## double perovskite PtZnLa2O6, (010) facet, film 11.4 angstroms in thickness
HISS results
calculated E_g^dir: 2.653 eV

## Al2InP2As (space group Cm, No. 8), (010) facet, film 8.0 angstroms in thickness
HSE06 hybrid DFT results
calculated E_g^dir: 2.352 eV

## InP
HSE06 hybrid DFT results
calculated E_g^dir: 1.410 eV
experiment: band gap 1.34 eV (zinc blende, 300 K)

## SnCdK2S4 (space group C2, No. 5), (100) facet, film 17.7 angstroms in thickness
HISS results
calculated E_g^dir: 3.381 eV

## Ta2Sr2O7 (space group C2/m, No. 12), (110) facet, film 11.2 angstroms in thickness
HSE12s+SOC results
calculated E_g^dir: 5.675 eV
experiment: bulk Ta2Sr2O7 (Cmcm): band gap 4.6 eV

## AgCaF4 (space group I41/a, No. 88), (110) facet, film 8.1 angstroms in thickness
r2SCAN meta-GGA results
remark: doubtful: the cells may differ in a second way, such as a distortion that only some of them made, so their differences needn't come from the stated change
calculated E_g^dir: 0.463 eV

## Zn2CdTe3 (space group Imm2, No. 44), (010) facet, film 13.2 angstroms in thickness
HISS results
calculated E_g^dir: 2.574 eV

## AgBS2, (100) film, about 13 Å thick (on the ordered crystal's own axes), with Te for the outermost S
r2SCAN meta-GGA results
calculated E_g^dir: 1.444 eV

## CuBiSF2 (space group Cmcm), (110) surface, 3.7 Å film
HSE06 hybrid DFT results
calculated E_g^dir: 3.609 eV

## La2OS2 (space group Cmc21), (010) surface, 7.6 Å film
HISS+SOC results
calculated E_g^dir: 3.470 eV

## ordered ZnS0.4Se0.2Te0.4 (space group R3m, No. 160)
HISS+SOC results
calculated E_g^dir: 1.311 eV
hole effective mass (harmonic mean over directions): 0.281 m_0

## Sn2HfSe6 (space group P-31m, No. 162), nanosheet, layer count 3
HSE12s results
calculated E_g^dir: 1.221 eV

## Hf4ZrS8Te2 (space group C2/m)
BEEF-vdW results
remark: doubtful: the gap is so narrow that the bands may be crossed or inverted
calculated E_g^dir: 0.154 eV

## β-CuI (space group P-3m1, No. 164), nanosheet, layer count 3
r²SCAN+D3(BJ) results
calculated E_g^dir: 2.300 eV
experiment: bulk CuI (γ, zincblende, F-43m): band gap 3.12 eV (0 K, direct)

## InAl4P2As3 (space group Cm), (010) surface, 6.0 Å film
HSE06 hybrid DFT results
calculated E_g^dir: 1.289 eV

## Ag3AsS4 (space group Pmn21, No. 31)
r²SCAN+D3(BJ)-ATM results
calculated E_g^dir: 0.995 eV